Gd2CuO4 (I4/mmm) / HSE06+D3 / average volume per atom 12.4 A^3/atom; vs experiment: volume = 12.85 Å³/atom (diffraction)
delta-aluminium oxyhydroxide (Pmn2_1) / r²SCANh / enthalpy of formation -2.49 eV/atom; vs experiment: AlO(OH) (boehmite, Cmcm): formation enthalpy = -990.4 kJ/mol (298.15 K)